Compound  Symmetry  Case  Method  Remark  Result  experiment
TaZrBa$_2$O$_6$  Fm$\bar{3}$m  -  DFT-LDA  -  energy of formation -3.5 eV per atom  -
H$_2$Sb$_2$ZrO$_6$  P$\bar{3}$m1  -  SevenNet-l3i5+D3(BJ) (machine-learned potential)  -  volume 17 Å³ per atom  -
Y$_2$NS  R3m  -  PET-OMat-S (machine-learned potential)  -  shear modulus (Hill average) 69.76 GPa; Young's modulus (Hill average) 172.1 GPa; elastic constant C11 190.2 GPa; elastic constant C12 64.57 GPa; elastic constant C13 55.98 GPa; elastic constant C33 238.2 GPa  -
Pd$_2$V$_3$  I4/mmm  -  PET-OMat-S (machine-learned potential)  -  elastic constant C44 61.52 GPa; Poisson's ratio (Hill average) 0.370; longitudinal speed of sound in a polycrystal 5.258 km/s; transverse speed of sound in a polycrystal 2.390 km/s; elastic Debye temperature 331.4 K  -
potassium bismuth disulfide  P$\bar{3}$m1  -  HISS  -  volume 27 Å³ per atom  KBiS2 (R-3m): volume 27.18 Å³/atom (293 K, diffraction)
Ti2Rh  I4/mmm  -  optB88-vdW  -  lowest optical phonon at the zone centre (negative if imaginary) 164.3 cm⁻¹  -
Sn3GeRuP4  P1  -  DFT (PBEsol)  -  longitudinal speed of sound in a polycrystal 5.387 km/s; transverse speed of sound in a polycrystal 3.094 km/s; elastic Debye temperature 372.9 K  -
CuHgInS3  P1  -  MACE-MPA-0 (machine-learned potential)  -  volume 24 Å³ per atom  -
VYS$_4$  P$\bar{1}$  -  HSE06+D3  without LO-TO splitting  top optical phonon 550 cm⁻¹  -
Al$_2$Ga$_2$NP$_3$  C2  -  DFT (r2SCAN)  -  volume 18 Å³ per atom  -
diyttrium dioxide sulfide  C2/c  on the lattice of Bi2O2S  DFT (PBEsol)  without LO-TO splitting  top optical phonon 490 cm⁻¹  -
Ga$_2$Na$_6$As$_3$P  Cm  on the lattice of Na6Al2As3P  hybrid DFT (HSE06)  -  calculated smallest direct gap 1.508 eV  -
Mg$_2$SeTe  R3m  -  PET-OMat-S (machine-learned potential)  -  volume 31 Å³ per atom  -
zinc(II) bromide  P$\bar{3}$m1  -  BEEF-vdW  -  lowest optical phonon at the zone centre (negative if imaginary) 60.44 cm⁻¹  -
Ta$_2$SrBa$_3$O$_9$  P$\bar{3}$m1  +1.2% biaxial strain in the (10-10) plane  PET-OMat-S (machine-learned potential)  -  lowest optical phonon at the zone centre (negative if imaginary) -77.96 cm⁻¹  -
Ga$_2$MnTi  P4/mmm  -  DFT (r2SCAN)  -  net moment 0.8 μB per atom  -
VWCN  Pm  -  MACE-MPA-0 (machine-learned potential)  -  lowest optical phonon at the zone centre (negative if imaginary) 118.7 cm⁻¹  -
NaCaLuH6  P-6  -1% biaxial strain in the (0001) plane  AK13  -  mean electronic relative permittivity 3.385; long-wavelength refractive index (mean over directions) 1.840; birefringence (extraordinary less ordinary index) 0.069  -
Cu$_2$Cd$_2$SiGe  P$\bar{6}$m2  -  mBEEF  -  density of states within about 0.2 eV of the Fermi level 0.405 states/eV per atom  -
SnTi$_4$AgC$_2$  P$\bar{6}$m2  -  rev-vdW-DF2  doubtful: it includes the strain energy of another functional's geometry  energy of formation -0.7 eV per atom  -
RhMnTiGe  F$\bar{4}$3m  on the lattice of TiMnRhSn  DFT (PBEsol)  doubtful  lowest optical phonon at the zone centre (negative if imaginary) 163.8 cm⁻¹  -
indium orthotantalate  Cmmm  -  DFT (r2SCAN)  without LO-TO splitting  top optical phonon 813 cm⁻¹  InTaO4 (P2/c): highest zone-centre phonon 829 cm⁻¹ (powder, Raman scattering)
α-iron disilicide  -  -2% uniaxial strain along [001]  DFT (PBEsol)  -  density of states within about 0.2 eV of the Fermi level 0.392 states/eV per atom; mean Fermi velocity 2.262 10⁵ m/s; energy relative to the unstrained cell 6.764 meV/atom; uniaxial stress, positive in tension -8.917 GPa  -
ScLiCl$_4$  P2/m  -  rVV10  -  bulk modulus 21 GPa  -
Zr4Mo  C2/m  -  SOGGA  -  density of states within about 0.2 eV of the Fermi level 1.146 states/eV per atom  -
GaNiCaSr  R3m  -  DFT (PBEsol)  -  elastic Debye temperature 153.0 K  -
GaYH$_6$  R$\bar{3}$m  -1% biaxial strain in the (0001) plane  DFT-LDA  -  density of states within about 0.2 eV of the Fermi level 0.109 states/eV per atom  -
Zn$_4$CdTe$_4$S  I$\bar{4}$  -  DFT (r2SCAN)  -  volume 28 Å³ per atom  -
Ba$_2$KSbO  P4/mmm  -  hybrid DFT (HSE06)  -  volume 31 Å³ per atom  -
Zr$_3$N  P6$_3$22  -  hybrid DFT (HSE06)  -  volume 18 Å³ per atom  -
Zn$_3$CaO$_4$  R3m  -  DFT (PBEsol)  doubtful  mean electronic relative permittivity 4.727; long-wavelength refractive index (mean over directions) 2.174  -
Ru$_2$Ta  I4/mmm  -  DFT (PBEsol)  -  resistivity times mean free path, ρλ (in the basal plane) 6.608 10⁻¹⁶ Ω m²; resistivity times mean free path, ρλ (along c) 16.80 10⁻¹⁶ Ω m²  -